With PET-OMAD-S (machine-learned potential), we obtain for Ruddlesden-Popper Ba2SnO4 in I4/mmm (-1% uniaxial strain along [001]) a cell volume per atom of 16.2 A^3/atom. Measurements on unstrained Ba2SnO4 (I4/mmm) find a volume of 16.17 Å³/atom (diffraction).
Calculations on Pb4C3Ge in I-42m with hybrid DFT (HSE06) yield a computed band-gap energy of 0.00 eV.
With DFT (PBEsol), we obtain for AgPN2 in I-42d (pressurized to 8 GPa) (remark: without LO-TO splitting) a highest optical phonon frequency at Γ of 1098 cm⁻¹.
Calculations on Pd3Ir3Ge2Si in Amm2 with hybrid DFT (HSE06) yield a N(E) within ~0.2 eV of E_F of 0.294 states/eV per atom.
With hybrid DFT (HSE06), we obtain for Sc2Te2S in C2/c a cell volume per atom of 26.4 A^3/atom.
Calculations on Ag2SrTe2 in P-3m1 with hybrid DFT (HSE06) (remark: doubtful: the cell is unstable against strain in DFT) yield an elastic constant C44 of 3.19 GPa and a ν_H of 0.393.
Calculations on Sn3GeO8 in P-4m2 (at 10 GPa) with DFT (r2SCAN) yield a static ε_r of 11.1.
With vdW-DF-cx, we obtain for RaRbF6 in Pm-3 (uniaxial [001] strain of +2%) a cell volume per atom of 17.7 A^3/atom.